| crystal | symmetry | system | method | remark | result | experiment |
|---|---|---|---|---|---|---|
| Ba2MgWSe6 | Fm-3m | - | PET-MAD-S 1.6 (machine-learned potential) | - | V/N 26.5 A^3/atom | - |
| InGaN2 | P-4m2 | +2.4% uniaxial strain parallel to [001] | SevenNet-0 (machine-learned potential) | - | V/N 13.9 A^3/atom | - |
| SiC | P3m1 | external pressure of 7.5 GPa | Tersoff (force field) | - | V/N 9.8 A^3/atom | SiC (R3m) at ambient pressure: volume 10.35 Å³/atom (diffraction) |
| Si3C5 | P-43m | - | PET-OMAD-S (machine-learned potential) | - | bulk modulus B0 232 GPa | - |
| Sc2NiPdSb2 | P-4m2 | - | PBEsol | doubtful: the gap is so narrow that the bands may be crossed or inverted | calculated VBM–CBM gap 0.04 eV | - |
| Ta3W3Al2 | R32 | - | PET-OMAD-S (machine-learned potential) | - | bulk modulus B0 205 GPa | - |
| C15 ZrZn2 | - | - | PBEsol | doubtful: the k-mesh, or the interpolation on it, may be too coarse | total EPC strength λ 0.731 | - |
| Ta2NbCN2 | P3m1 | - | PBEsol | - | (ρλ)_ab 9.687 10⁻¹⁶ Ω m²; (ρλ)_c 87.58 10⁻¹⁶ Ω m²; VRH Poisson's ratio 0.232; vL (polycrystal) 7.016 km s⁻¹; shear sound speed (polycrystalline) 4.143 km s⁻¹; Debye temperature ΘD from the average sound velocity 617.6 K | - |
| perovskite-type LuRh3B | - | - | PBEsol | - | D(E) averaged from about 0.2 eV below to about 0.2 eV above EF 0.653 states/eV per atom; G_VRH 104.4 GPa; VRH Young's modulus 268.9 GPa; elastic stiffness constant C11 405.4 GPa; elastic stiffness constant C12 114.5 GPa; elastic stiffness constant C44 83.37 GPa | - |
| Cd2SSe | P-4m2 | -2.4% biaxial strain parallel to (001) | WC | - | electron effective mass 0.07 mₑ | - |
| hexagonal close-packed Lu | - | external pressure of 1 GPa | PBEsol | - | V/N 27.0 A^3/atom | Lu (P63/mmc) at ambient pressure: volume 29.50 Å³/atom (diffraction) |
| anti-CdCl2-type Cs2O | - | external pressure of 1.5 GPa | PET-OMAD-S (machine-learned potential) | - | lowest optical phonon frequency at Γ (imaginary shown as negative) 61.46 cm⁻¹ | - |
| MoWC2 | P-3m1 | - | rSCAN | - | D(E) averaged from about 0.2 eV below to about 0.2 eV above EF 0.323 states/eV per atom | - |
| Au | - | -1% biaxial strain parallel to (001) | PBEsol | - | V/N 17.0 A^3/atom | unstrained Au (Fm-3m): volume 16.96 Å³/atom (diffraction) |
| Ti2AlC MAX phase | P63/mmc | -2% biaxial strain in the (0001) plane | LDA | - | V/N 12.9 A^3/atom | - |
| Y3LuNi4Sb4 | P-43m | - | PBEsol | - | shear sound speed (polycrystalline) 2.829 km s⁻¹; Debye temperature ΘD from the average sound velocity 342.3 K | - |
| Li4HI3 | Pm-3m | - | vdW-DF-cx | - | V/N 24.5 A^3/atom | - |
| cooperite (PtS) | - | -3% biaxial strain parallel to (001) | PBEsol | - | elastic stiffness constant C33 364.2 GPa; elastic stiffness constant C44 32.74 GPa; strain energy per atom 17.23 meV per atom; avg. in-plane stress (+ = tension) -4.781 GPa; VRH Poisson's ratio 0.408; vL (polycrystal) 4.408 km s⁻¹ | - |
| Hf3ScN4 | Pm-3m | - | PBEsol | - | calculated VBM–CBM gap 0.00 eV | - |
| Ru2CuAl | Fm-3m | - | PBEsol | - | VRH Poisson's ratio 0.308; vL (polycrystal) 6.211 km s⁻¹; shear sound speed (polycrystalline) 3.273 km s⁻¹; Debye temperature ΘD from the average sound velocity 465.1 K | - |
| ZnSe | - | - | r²SCAN | - | V/N 22.5 A^3/atom | volume 22.76 Å³/atom (diffraction) |
| RhCuAl2 | P4/mmm | - | WC | - | D(E) averaged from about 0.2 eV below to about 0.2 eV above EF 0.292 states/eV per atom; avg. Fermi velocity vF 7.413 10⁵ m/s | - |
| CuAu-ordered GaAlAs2 | - | - | PET-OMAD-S (machine-learned potential) | - | Debye temperature ΘD from the average sound velocity 333.7 K | - |
| L12 ScPt3 | Pm-3m | +1.5% uniaxial strain parallel to [001] | PBEsol | - | lowest optical phonon frequency at Γ (imaginary shown as negative) 121.3 cm⁻¹; e-ph resistivity at 300 K (I ∥ ab) 15.43 micro-ohm cm; phonon contribution to the c-axis resistivity at 300 K 15.80 micro-ohm cm; total EPC strength λ 0.299; conduction-electron mean free path at 300 K 8.922 nm | - |